mBEEF predicts that a Cl-on-Se substitution (Cl_Se) in a sheet of gallium selenide (1 in 18) has a calculated largest energy gap near the Fermi level of 2.009 eV and a calculated energy separation between the highest filled and lowest empty states of 0.000 eV.

r²SCAN+rVV10 gives triclinic Mg7CoGe6O21 (P1) (far pair) a calculated largest energy gap near the Fermi level of 1.619 eV and a calculated energy separation between the highest filled and lowest empty states of 0.656 eV.

vdW-DF2 predicts that monoclinic TiPtS3Se (Cm) has a calculated largest energy gap near the Fermi level of 0.419 eV and a calculated energy separation between the highest filled and lowest empty states of 0.419 eV.

GGA-PBEsol gives a K-on-Ca substitution (K_Ca) (site 1 of 2) in monoclinic calcium orthovanadate (C2/m) (16.7% K) a calculated largest energy gap near the Fermi level of 3.255 eV and a calculated energy separation between the highest filled and lowest empty states of 0.000 eV. In the lab, undoped Ca3V2O8 (R3c) shows an optical gap of 3.55 eV (powder, UV-vis diffuse reflectance onset).

HSE gives a Bi-on-Cu substitution (Bi_Cu) in černýite (copper cadmium tin sulfide) (1 in 8) a calculated largest energy gap near the Fermi level of 0.828 eV and a calculated energy separation between the highest filled and lowest empty states of 0.828 eV. In experiments on undoped Cu2CdSnS4 (I-42m), the band gap is 1.38 eV.

AK13 predicts that monoclinic Zn7Se2Te5 (Cm) has a calculated largest energy gap near the Fermi level of 1.671 eV and a calculated energy separation between the highest filled and lowest empty states of 1.671 eV.

HSE predicts that rhombohedral Al7As6Sb (R3m) has a calculated largest energy gap near the Fermi level of 1.103 eV and a calculated energy separation between the highest filled and lowest empty states of 1.103 eV.

HSE gives a Ge-on-Si substitution (Ge_Si) in tetragonal BeAg2SiS4 (I-4) (1 in 5) a calculated largest energy gap near the Fermi level of 3.170 eV and a calculated energy separation between the highest filled and lowest empty states of 3.170 eV.

HSE predicts that an Al-on-Cd substitution (Al_Cd) (site 2 of 4) in monoclinic Mg2Cd4S5Se (Cm) (1 in 12) has a calculated largest energy gap near the Fermi level of 2.557 eV and a calculated energy separation between the highest filled and lowest empty states of 0.000 eV.

PBEsol+D3(BJ) predicts that MgSb4Te7 (P-3m1) has a calculated largest energy gap near the Fermi level of 0.230 eV and a calculated energy separation between the highest filled and lowest empty states of 0.230 eV.

HSE predicts that rhombohedral Cr3GaTiSe8 (R3m) has a calculated largest energy gap near the Fermi level of 0.683 eV, a calculated energy separation between the highest filled and lowest empty states of 0.683 eV and a maximum local spin moment of 3.095 μB.

r²SCAN predicts that a neutral Rh interstitial in Cs3RhF6 (R-3) (30-atom cell) has a calculated largest energy gap near the Fermi level of 0.387 eV and a calculated energy separation between the highest filled and lowest empty states of 0.387 eV.